Formula; Space group; Case; experiment; Functional; Atomic volume [A^3/atom]
yttrium oxyorthogermanate (Y2GeO5); C2/c; biaxially strained by +1.2% in the (100) plane; unstrained Y2GeO5 (C2/c): volume 14.09 Å³/atom (300 K, diffraction); DFT (PBEsol); 14.1
HfTi3O8; Cm; -; -; GFN1-xTB (tight binding); 11.2